| crystal | symmetry | case | observed | theory | remark | result |
|---|---|---|---|---|---|---|
| tetragonal hafnium silicon telluride | P4/nmm | +3% [110] uniaxial strain, lateral dimensions fixed | - | PBE+D3(BJ) | - | near-Fermi-level density of states (DOS, window half-width ≈ 0.2 eV) 0.176 states/eV per atom; strain energy 12.07 meV atom⁻¹; longitudinal stress in uniaxial tension (+) or compression (−) 5.895 GPa |
| ZrTiSi2 | Pmn21 | +2.4% biaxial strain in the (001) plane, other dimensions held | - | LDA | - | near-Fermi-level density of states (DOS, window half-width ≈ 0.2 eV) 0.312 states/eV per atom |
| trigonal Al$_{3}$P$_{2}$As | P3m1 | under uniaxial strain of -0.5% in the [0001] direction | - | PBE+D3(BJ) | - | strain energy 0.240 meV atom⁻¹; longitudinal stress in uniaxial tension (+) or compression (−) -0.731 GPa |
| 2H-WSSe | - | biaxially strained by -1% in the (0001) plane | WSSe (P3m1): optical gap = 1.84 eV (film, 1 layer, photoluminescence band centre) | HSE06@PBE | - | calculated band gap E$_{g}$ 1.24 eV |
| rhombohedral K$_{2}$TaNbO$_{6}$ | R3m | biaxially strained by -2.25% in the (0001) plane | unstrained KTa0.5Nb0.5O3 (alloy): band gap = 3.6 eV | HSE | - | calculated band gap E$_{g}$ 3.50 eV |
| zincblende boron nitride | - | - | - | PET-MAD-S 1.6 (machine-learned potential) | doubtful: it includes the strain energy of another functional's geometry | E − E(P63/mmc) 40.58 meV atom⁻¹ |
| W2Si3C5 | I-4m2 | -2% biaxial strain in the (001) plane | - | GGA-PBEsol | doubtful | strain energy 11.00 meV atom⁻¹ |
| orthorhombic WRuIrCo | Pmmm | under uniaxial strain of -0.75% in the [100] direction | - | GGA-PBEsol | - | longest Ir bond length in the first coordination shell 2.677 Å; mean strain normal to the load axis 0.257 % |